Ru2TaZrSi2 (No. 6) was studied in r²SCAN, where its mean Bader charge on zirconium atoms equals 1.65 e, its mean Bader charge on tantalum atoms equals 1.31 e, its mean Bader charge on ruthenium atoms equals -0.93 e and its mean Bader charge on silicon atoms equals -0.55 e.
RaCa2C2O6F2 (No. 63) was studied in r²SCAN, where its electron effective mass along b equals 1.2 m_0, its conduction-band effective mass along c equals 1.3 m_0 and its electron effective mass along the a axis equals 9.8 m_0.
Ga2YbGe3 (No. 36) was studied in r²SCAN, where its volume equals 21.4 Å³ per atom. When Ga2YbGe3 (Cmc21) is measured, the volume is 21.68 Å³/atom (diffraction).
Au3Mg4 (No. 166) was studied in r²SCAN, where its enthalpy of formation equals -0.57 eV per atom.
Within r²SCAN, W2Mo9 (C2/m) is found to have an orbital-resolved DOS at EF for W 5d (eV⁻¹ per W atom) of 0.38 and an orbital-resolved DOS at EF for Mo 4d (eV⁻¹ per Mo atom) of 0.47.
Within r²SCAN, KAs4O6(N3) (P6/mmm) is found to have a calculated direct gap Eg^dir of 3.70 eV.
Within r²SCAN, CdSrAsH (No. 186) is found to have an EFG Vzz (Sr) of -0.097 ×10²¹ V/m², an EFG asymmetry (Sr) of 0.00, a magnitude of the Sr quadrupole coupling constant of 0.716 MHz, a highest-frequency Sr NQR line of 0.119 MHz, an EFG Vzz (Cd) of -2.31 ×10²¹ V/m² and an EFG asymmetry (Cd) of 0.00.
Within r²SCAN+rVV10, Zn2AgCsCl6 (No. 15) is found to have an enthalpy of formation of -1.47 eV per atom.
chalcopyrite SnCdSb2 was studied in r²SCAN+rVV10, where its stiffness matrix element C11 equals 62.3 GPa, its stiffness matrix element C12 equals 36.2 GPa, its stiffness matrix element C13 equals 36.4 GPa, its stiffness matrix element C33 equals 61.5 GPa, its stiffness matrix element C44 equals 27.2 GPa and its stiffness matrix element C66 equals 26.7 GPa.
Within r²SCAN, CaCu4Si3 (P4/mmm) is found to have a Cu 3d electron count per atom (filled states) of 9.7, a barycentre of the filled part of the Cu 3d band referenced to the Fermi energy of -3.57 eV, a Si 3p electron count per atom (filled states) of 3.5 and a barycentre of the filled part of the Si 3p band referenced to the Fermi energy of -3.35 eV.
β-KrF2 (P42/mnm) was studied in r²SCAN+rVV10, where its effective mass of electrons equals 1.20 m_0.
Within r²SCAN, Sc2SbO (Pmmn) is found to have a color coordinate L* of 67, an a* of -1, a CIELAB b* (+ yellow, − blue) of -2 and a CIELAB chroma C* of 3.
KCdPuBr6 (P-31c) was studied in r²SCAN+U, where its calculated energy band gap equals 1.99 eV.
Within HSE, AlSrSbO5 (No. 15) is found to have a calculated energy band gap of 4.72 eV.
AuPt5 (No. 12) was studied in r²SCAN, where its N(EF) with SOC equals 1.28 per eV per atom.
Fr2LiTlF6 (Fm-3m) was studied in r²SCAN shifted to the HSE06 gap + SOC, where its long-wavelength refractive index equals 1.63, its electronic dielectric constant equals 2.67, its refractive index n (λ = 589 nm) equals 1.65, its V-number equals 49, its absorption threshold for vertical transitions at α = 1 μm⁻¹ equals 4.80 eV and its calculated absorption onset energy minus bandgap equals 0.16 eV.